{"formula": "B₅P₄Sb", "sg": "Imm2, no. 44", "xc": "PBEsol", "volume per atom [Å³ per atom]": 13}
{"formula": "half-Heusler IrSbTi", "xc": "HSE06", "calculated VBM–CBM gap [eV]": 1.7, "expt.": "optical gap = 2.4 eV (diffuse reflectance)"}
{"formula": "Br₂CdClNa", "sg": "P2₁/m, no. 11", "xc": "r2SCAN", "remark": "doubtful", "mh* (harmonic average over directions) [mₑ]": 1.100}
{"formula": "InPt₃Sb", "sg": "P-6m2, no. 187", "xc": "HSE06", "mean density of states in a window of roughly ±0.2 eV centred on EF [states/eV per atom]": 0.348}
{"formula": "Al2SSe2", "sg": "I41md", "xc": "PBEsol+D3", "remark": "doubtful: it includes the strain energy of another functional's geometry", "ΔEf [eV atom⁻¹]": -0.8}
{"formula": "Ca₆SSeTe₄", "sg": "C2/m, no. 12", "case": "on the lattice of Sr6SeSTe4", "xc": "PBE0", "calculated VBM–CBM gap [eV]": 3.3}
{"formula": "Ba2MnTeO6", "sg": "Fm-3m", "case": "+0.75% biaxial strain in the (001) plane", "xc": "r2SCAN", "remark": "not the ground state", "volume per atom [Å³ per atom]": 14, "expt.": "unstrained Ba2MnTeO6 (Fm-3m): volume = 13.91 Å³/atom (diffraction)"}
{"formula": "HgZn4STe4", "sg": "I-4", "xc": "revTPSS", "remark": "doubtful: it includes the strain energy of another functional's geometry", "ΔEf [eV atom⁻¹]": -0.4}
{"formula": "Al₄AsB₂Sb₅", "sg": "P3m1, no. 156", "xc": "B3PW91", "calculated direct gap Eg,dir [eV]": 0.913}
{"formula": "Ti4CoPd", "sg": "P4/mmm", "xc": "r2SCAN", "calculated VBM–CBM gap [eV]": 0.0}
{"formula": "CdKNaS₂", "sg": "I-4m2, no. 119", "xc": "SCAN+rVV10", "electron effective mass [mₑ]": 0.26}
{"formula": "B₄NbTa", "sg": "Pmmm, no. 47", "case": "1 + 1 superlattice", "xc": "HSE06", "remark": "doubtful: it includes the strain energy of another functional's geometry", "ΔEf [eV atom⁻¹]": -0.8}